DFT results

Calculations on a neutral Si vacancy (V<sub>Si</sub>) in titanium orthosilicate (Cmmm, #65) (relative to the pure elements, supercell of 24 atoms) with DFT-PBEsol yield a defect formation enthalpy ΔH<sub>f</sub> of 13.25 eV.

With DFT (LDA), we obtain for a 2D slab of vanadium diselenide (P-3m1, #164) (3L) a DOS within ~0.2 eV of E<sub>F</sub> of 0.802 states/eV per atom.

With DFT-PBE, we obtain for the (11-20) facet of delafossite AuAlO<sub>2</sub> (R-3m, #166) (thickness t = 8.7 Å) (remark: doubtful: it includes the strain energy of another functional's geometry) a surface formation energy of 1.40 J/m².

With DFT-PBEsol, we obtain for the (110) facet of rock salt titanium carbide (thickness t = 12.3 Å) a work function of 3.98 eV. When the (110) surface of TiC (Fm-3m) is measured, the work function is 3.7 eV ((110) face).

With SevenNet-0+D3(BJ) (machine-learned potential), we obtain for Sn<sub>2</sub>SiGeO<sub>8</sub> (I-4, #82) an enthalpy of formation of -1.93 eV per atom.

Calculations on TiGe2O6 (C222) with rigid-ion Morse (force field) yield a highest Γ-point phonon frequency of the simulation cell of 1038 1/cm.

Calculations on the (001) surface of clinopyroxene MgGeO3 (C2/c) (5.1 Å film) with DFT-PBEsol yield a z<sub>max</sub> − z<sub>min</sub> of the slab's atomic positions of 4.359 angstrom.

With optB86b-vdW, we obtain for the (100) facet of NaAlGe (P4/nmm, #129) (thickness t = 12.4 Å) a calculated electronic band gap of 0.00 eV.

With DFT-PBEsol, we obtain for O at the N position (O<sub>N</sub>) (next to 1 Al and 3 Ga) in Ga<sub>3</sub>AlN<sub>3</sub>P (P3m1, #156) (1/12 substitution) a DOS within ~0.4 eV of E<sub>F</sub> of 0.101 states/eV per atom.

Calculations on Mo at the Nb position (Mo<sub>Nb</sub>) in rock salt niobium carbide (1/16 substitution) with DFT-r2SCAN yield an a-axis lattice constant of 4.473 angstrom, a mean distance between the dopant and its 6 nearest neighbours of 2.232 angstrom and a change in cell volume per atom of -0.519 %.

With DFT-PBE, we obtain for a 2D slab of WSeTe a calculated widest DOS gap near the Fermi level E<sub>F</sub> of 1.476 eV and a calculated HOMO-LUMO gap of 1.476 eV.

With DFT-r2SCAN, we obtain for InAl<sub>3</sub>As<sub>3</sub>Sb (Cm, #8) an orientationally averaged effective hole mass (harmonic average) of 0.214 m0 and a highest Γ-point phonon frequency of the simulation cell of 356.3 1/cm.

Calculations on a neutral Zn vacancy in zinc-blende ZnS (F-43m) (32-atom cell) with DFT-PBE yield an average outward movement of the atoms coordinating the defect site of -0.032 angstrom and a maximum host-atom displacement of 0.054 angstrom.

Calculations on Fe at the Cu position (Fe<sub>Cu</sub>) (site 3 of 3) in PtCu<sub>5</sub> (P-3m1, #164) (doped with 20% iron) with DFT-PBE yield a DOS within ~0.4 eV of E<sub>F</sub> of 0.816 states/eV per atom.

Calculations on Zn at the Al position (Zn<sub>Al</sub>) (site 2 of 2) in NbAl (Cmmm, #65) (doped with 16.7% zinc) with SCAN yield a DOS within ~0.4 eV of E<sub>F</sub> of 0.475 states/eV per atom.

Calculations on Cd<sub>2</sub>AsPSe<sub>6</sub> (R3, #146) with r2SCAN+D3(BJ) yield an effective mass of electrons of 0.22 m0.

Calculations on C at the N position (C<sub>N</sub>) (1-fold site) in GaAlNAs (P3m1, #156) (doped with 25% carbon) with DFT-r2SCAN yield an a-axis lattice constant of 3.553 angstrom, a c-axis length of 12.10 angstrom, a d<sub>avg</sub> (doped site to nearest atom) of 1.921 angstrom and a change in cell volume per atom of -0.591 %.

With r2SCAN+D3(BJ), we obtain for zirconium triselenide (P2<sub>1</sub>/m, #11) an a-axis lattice constant of 5.426 angstrom, a unit-cell parameter b of 3.759 angstrom, a c-axis length of 9.474 angstrom, a mass density of 5.688 g/cm^3, a mean distance to the closest neighbouring atom of 2.540 angstrom and a lattice parameter β (conventional cell) of 97.45 °. Experiment gives it a = 5.411, b = 3.749, c = 9.44 Å (on the paper's own axes).

With DFT-PBEsol, we obtain for the (100) facet of BiTaTe<sub>4</sub> (Pmn2<sub>1</sub>, #31) (thickness t = 5.8 Å) a mean distance to the closest neighbouring atom of 2.737 angstrom, a z<sub>max</sub> − z<sub>min</sub> of the slab's atomic positions of 4.818 angstrom and a closest atom–atom distance of 2.605 angstrom.

With DFT-PBE, we obtain for ordered Sn<sub>0.5</sub>Si<sub>0.5</sub>O<sub>2</sub> (P-42<sub>1</sub>m, #113) an enthalpy of formation of -1.99 eV per atom.

Calculations on a neutral Ge vacancy (site 3 of 3) in Ge3Si7 (R3m) (30-atom cell, Si-rich) with DFT (LDA) (remark: doubtful: it includes the strain energy of another functional's geometry) yield a defect formation enthalpy ΔH<sub>f</sub> of 4.16 eV.

Calculations on Nb substituting for Ge (5-fold site) in GeO2 (C2/m) (1 in 12) with DFT-r2SCAN (remark: doubtful: it includes the strain energy of another functional's geometry) yield a substitutional energy of -2.35 eV.

Calculations on the (001) facet of chromium monosilicide (P2<sub>1</sub>3, #198) (thickness t = 9.1 Å) with DFT-PBEsol (remark: doubtful) yield a work function of 4.44 eV. Experiment gives CrSi (P213) a work function of 3.47 eV (298 K).

With DFT-r2SCAN, we obtain for a neutral Hf vacancy (V<sub>Hf</sub>) (site 1 of 2) in Hf<sub>2</sub>Si<sub>3</sub>C<sub>5</sub> (P3m1, #156) (30-site supercell) a calculated widest DOS gap near the Fermi level E<sub>F</sub> of 1.083 eV and a calculated HOMO-LUMO gap of 0.000 eV.